| Crystal | Symmetry | Case | Functional | Average volume per atom [A^3/atom] | expt. |
|---|---|---|---|---|---|
| TiCo$_{5}$ | F$\bar{4}$3m, #216 | +2.25% biaxial strain in the (001) plane | EAM (force field) | 12.7 | - |
| NbS (niobium monosulfide) | P$\bar{6}$m2, #187 | +0.75% biaxial strain in the (0001) plane | SG4 | 15.2 | unstrained NbS (P-6m2): volume = 15.55 Å³/atom (diffraction) |
| HfZrTi$_{2}$O$_{8}$ | Pm, #6 | - | r2SCAN meta-GGA | 11.4 | - |
| C$_{2}$N$_{2}$O | Pbca, #61 | - | r²SCAN+D3(BJ) | 14.5 | - |
| MoRu$_{6}$Co | Cmm2, #35 | +0.8% uniaxial strain along [010] | GGA-PBEsol | 13.2 | - |
| ZrTaSnS$_{6}$ | Cm, #8 | -0.5% biaxial strain in the (001) plane | r²SCAN+D3(BJ) | 21.8 | - |
| HfZr | P$\bar{6}$m2, #187 | +2% biaxial strain in the (0001) plane | r2SCAN meta-GGA | 23.5 | - |
| SbTeSe4 | C2/c | - | r²SCAN+D3(BJ) | 26.9 | - |
| TiCu$_{2}$Ga$_{5}$ | I4/mmm, #139 | +1% biaxial strain in the (001) plane | GGA-PBEsol | 14.4 | - |
| Li2BaNb2O7 | I4/mmm | - | r2SCAN meta-GGA | 12.0 | - |
| B2 NiGa | - | - | GGA-PBEsol | 11.8 | volume = 12.09 Å³/atom (diffraction) |
| ZrCo$_{6}$Si$_{6}$ | P6/mmm, #191 | - | GFN1-xTB (tight binding) | 12.6 | - |